Within r²SCANh, Cs₃Nb₂AsSe₁₁ (space group Cc) is found to have a ΔE_f of -0.93 eV per atom.
In the lab, Y3Al5O12 (Ia-3d) shows a formation enthalpy of -7177 kJ/mol (298 K, calorimetry). Within PBE, YAG (Y3Al5O12) (space group Ia-3d) is found to have a ΔE_f of -3.25 eV per atom.
C1b MnNiSb was studied in PBE0, where its ΔE_f equals -0.45 eV per atom.
Measurements on Fe3Al (Fm-3m) find a formation enthalpy of -78 kJ/mol (assessed experimental data). D03 triiron aluminide was studied in vdW-DF-cx, where its ΔE_f equals -0.18 eV per atom.
Measurements on Na3Sb (P63/mmc) find a formation enthalpy of -197.5 kJ/mol (298 K). Within r²SCAN, hexagonal trisodium antimonide is found to have a ΔE_f of -0.58 eV per atom.
B2 TiOs (space group Pm-3m) was studied in optB88-vdW, where its ΔE_f equals -0.75 eV per atom.
As measured, HoRh (Pm-3m) has a formation enthalpy of -174 kJ/mol (298 K, high temperature calorimetry). Within BEEF-vdW, with its ensemble's spread, B2 HoRh is found to have a ΔE_f of -0.94 eV per atom.
LaOs₂ (space group P6₃/mmc) was studied in AM05, where its ΔE_f equals 0.01 eV per atom.
Experimentally, NbF5 (C2/m) has a formation enthalpy of -1813.8 kJ/mol (298 K). niobium(V) fluoride (space group C2/m) was studied in r²SCAN+D4, where its ΔE_f equals -3.36 eV per atom.
As measured, UB2 (P6/mmm) has a formation enthalpy of -164.43 kJ/mol (298 K). Within vdW-DF-cx, AlB2-type uranium diboride is found to have a ΔE_f of -0.62 eV per atom.
La4FeSb2Se10 (space group Pbcm) was studied in LDA, where its ΔE_f equals -1.29 eV per atom.
As measured, ErPt3 (Pm-3m) has a formation enthalpy of -370 kJ/mol (give or take 0.019, by direct synthesis calorimetry). L12 ErPt₃ was studied in HSE06+D3, where its ΔE_f equals -1.23 eV per atom.
Within r²SCAN, O'3-sodium nickelate is found to have a ΔE_f of -1.40 eV per atom.
Experiment gives EuTe (Fm-3m) a formation enthalpy of -389.9 kJ/mol (rock-salt, 298 K). Within LDA, rock-salt europium(II) telluride (space group Fm3̄m) is found to have a ΔE_f of -1.73 eV per atom.
Within revPBE+D3, CsMnBr3 (space group P63/mmc) (remark: D3 may have made this false) is found to have a ΔE_f of -1.29 eV per atom.
Y₂Mo₄O₁₅ (space group P2₁/c) was studied in r²SCANh, where its ΔE_f equals -2.59 eV per atom.
spinel CdCr2Se4 (space group Fd-3m) was studied in LAK, where its ΔE_f equals -0.84 eV per atom.
LaV₂Al₂₀ (space group Fd3̄m) was studied in B3LYP, where its ΔE_f equals -0.28 eV per atom.
Experimentally, PtGe (Pnma) has a formation enthalpy of -90.79 kJ/mol (direct synthesis calorimetry). Within HSEsol, MnP-type platinum monogermanide (space group Pnma) is found to have a ΔE_f of -0.60 eV per atom.
Ba₂SmInTe₅ (space group Cmc2₁) was studied in RPBE, where its ΔE_f equals -1.32 eV per atom.
Within PBE0, Heusler Fe₂MnSi is found to have a ΔE_f of 0.00 eV per atom.
K₃Ta₂AsSe₁₁ (space group Cc) was studied in revPBE, where its ΔE_f equals -0.70 eV per atom.
Pd2TiIn (space group Fm-3m) was studied in vdW-DF3-opt2, where its ΔE_f equals -0.58 eV per atom.
In experiments on FeTiO3 (R-3), the formation enthalpy is -1246.4 kJ/mol (298 K). ilmenite FeTiO3 (space group R-3) was studied in rev-vdW-DF2, where its ΔE_f equals -2.38 eV per atom.